{"formula": "In3Al2P2Bi3", "sg": "R3m", "case": "on the lattice of In3Al2P2Sb3", "xc": "PBEsol", "average DOS within approximately ±0.2 eV of the Fermi level [states/eV per atom]": 0.139}
{"formula": "Sc2SeS2", "sg": "No. 6", "xc": "PBEsol", "remark": "doubtful", "static dielectric constant κ": 18.4}
{"formula": "ullmannite-type IrSbSe", "xc": "r2SCAN", "remark": "without LO-TO splitting", "highest phonon wavenumber at q = 0 (without LO–TO splitting) [cm⁻¹]": 239}
{"formula": "MgSnSe3", "sg": "No. 148", "xc": "MS-PBEl", "electron band mass [m0]": 0.08}
{"formula": "In3Ga2N4As", "sg": "No. 160", "case": "+0.75% uniaxial strain parallel to [0001]", "xc": "HSE06", "atomic volume [A^3/atom]": 16.0}
{"formula": "Ca2MgNBi", "sg": "No. 123", "xc": "PET-OMAD-S (machine-learned potential)", "elastic Debye temperature θD [K]": 372.5}
{"formula": "Cs4BeSb2", "sg": "No. 166", "case": "cell parameters taken from Cs4BeAs2", "xc": "r2SCAN0", "calculated min. direct gap [eV]": 2.947}
{"formula": "Ta2AlC MAX phase", "sg": "No. 194", "case": "+1.2% isotropic strain within the (10-10) plane", "xc": "PBEsol", "average DOS within approximately ±0.2 eV of the Fermi level [states/eV per atom]": 0.346, "energy difference ΔE with respect to the unstrained lattice [meV per atom]": 5.162, "average in-plane stress (σxx + σyy)/2 (tensile > 0) [GPa]": 4.534}
{"formula": "dehydroxylated pyrophyllite (Al2Si4O11)", "sg": "P-1", "case": "-0.75% uniaxial strain along [010]", "experimental value": "unstrained Al2Si4O11 (P-1): volume 13.06 Å³/atom (diffraction)", "xc": "HSE06+D3(BJ)", "atomic volume [A^3/atom]": 12.7}
{"formula": "YSc2InN", "sg": "P4/mmm", "case": "-0.75% uniaxial strain along [110]", "xc": "r2SCAN", "average DOS within approximately ±0.2 eV of the Fermi level [states/eV per atom]": 0.471, "energy difference ΔE with respect to the unstrained lattice [meV per atom]": 0.738, "uniaxial stress (+ tensile, − compressive) [GPa]": -1.672}
{"formula": "B3N2P", "sg": "No. 119", "xc": "LDA", "elastic Debye temperature θD [K]": 1481}
{"formula": "Mg2SiS4", "sg": "No. 227", "xc": "PBEsol", "atomic volume [A^3/atom]": 18.6}
{"formula": "Mo2Al", "sg": "P-3m1", "xc": "LAK", "average DOS within approximately ±0.4 eV of the Fermi level [states/eV per atom]": 0.453}
{"formula": "beryllium nitride", "sg": "No. 194", "xc": "r2SCAN", "elastic stiffness c33 [GPa]": 447.8, "elastic stiffness c44 [GPa]": 182.5, "νH": 0.170, "polycrystalline longitudinal elastic wave velocity vl [km s⁻¹]": 13.20, "polycrystalline shear wave velocity [km s⁻¹]": 8.330, "elastic Debye temperature θD [K]": 1440}
{"formula": "NiSnSb", "sg": "No. 31", "xc": "SevenNet-l3i5 (machine-learned potential)", "remark": "doubtful: it relaxed to a cell whose proportions differ from the given one's by over 8%", "E_form [eV atom⁻¹]": -0.18}
{"formula": "Cs2SeI4", "sg": "No. 139", "case": "+3% isotropic strain within the (001) plane", "xc": "TM", "energy difference ΔE with respect to the unstrained lattice [meV per atom]": 3.409, "average in-plane stress (σxx + σyy)/2 (tensile > 0) [GPa]": 0.356}
{"formula": "W3MoC4", "sg": "No. 25", "xc": "PET-OMat-S (machine-learned potential)", "atomic volume [A^3/atom]": 10.5}
{"formula": "Zr2S", "sg": "P63/mmc", "xc": "HSE06", "remark": "without LO-TO splitting", "highest phonon wavenumber at q = 0 (without LO–TO splitting) [cm⁻¹]": 330}
{"formula": "Sr5MgSe4S2", "sg": "No. 12", "xc": "PBEsol+D3(BJ)", "remark": "doubtful: it includes the strain energy of another functional's geometry", "E_form [eV atom⁻¹]": -2.00}
{"formula": "MgZrGa2", "sg": "No. 123", "xc": "LAK", "average DOS within approximately ±0.2 eV of the Fermi level [states/eV per atom]": 0.276, "Fermi velocity averaged over the Fermi surface [10⁵ m/s]": 7.900}
{"formula": "Ti2NbBi", "sg": "No. 123", "xc": "HSE06", "E_form [eV atom⁻¹]": -0.19}
{"formula": "IrCu8", "sg": "No. 139", "case": "-0.75% uniaxial strain parallel to [110]", "xc": "r2SCAN", "average DOS within approximately ±0.2 eV of the Fermi level [states/eV per atom]": 0.427, "energy difference ΔE with respect to the unstrained lattice [meV per atom]": 0.148, "uniaxial stress (+ tensile, − compressive) [GPa]": -0.554}
{"formula": "CuAgZnSiTe4", "sg": "No. 82", "xc": "PBEsol", "E_form [eV atom⁻¹]": -0.12}
{"formula": "La3CoSn", "sg": "No. 221", "xc": "PET-OMat-S (machine-learned potential)", "atomic volume [A^3/atom]": 29.8}